Simulation summary

With DFT (PBEsol), we obtain for Ag2S in Pn-3m a volume of 25.2 Å³ per atom. When Ag2S (P21/c) is measured, the volume is 18.95 Å³/atom (diffraction).
With vdW-DF, we obtain for IrOS in P3m1 a volume of 15.7 Å³ per atom.
Calculations on AlB3N4 in Imm2 (at 2 GPa) with GFN1-xTB (tight binding) yield a volume of 10.1 Å³ per atom.
Calculations on ScGa₃N₄ in No. 187 (external pressure of 6 GPa) with DFT (PBE) yield a volume of 11.5 Å³ per atom.
With DFT (PBE), we obtain for HfZrCoP in No. 11 (-2.25% uniaxial deformation along [100]) a volume of 16.3 Å³ per atom.
Calculations on rutile iridium oxide (-2% uniaxial deformation along [110]) with DFT (PBEsol) yield a volume of 10.4 Å³ per atom. As measured, unstrained IrO2 (P42/mnm) has a volume of 10.68 Å³/atom (diffraction).
Calculations on Pb₂FeH₆ in No. 225 with revPBE yield a volume of 11.6 Å³ per atom.
Calculations on InGa₃Te₄ in No. 156 with PBE+D4 yield a volume of 30.8 Å³ per atom.
With r2SCAN meta-GGA, we obtain for TaZr₂N₃ in No. 139 (+4.5% uniaxial deformation along [100]) a volume of 11.8 Å³ per atom.
Calculations on Ni3Fe in I4/mmm with MACE-MPA-0 (machine-learned potential) yield a volume of 11.2 Å³ per atom. When Ni3Fe (Pm-3m) is measured, the volume is 11.14 Å³/atom (diffraction).
Calculations on InGaPAs in No. 156 with DFT (PBE) yield a volume of 25.1 Å³ per atom.
With PW91, we obtain for Li₂AuAs in No. 225 a volume of 15.4 Å³ per atom.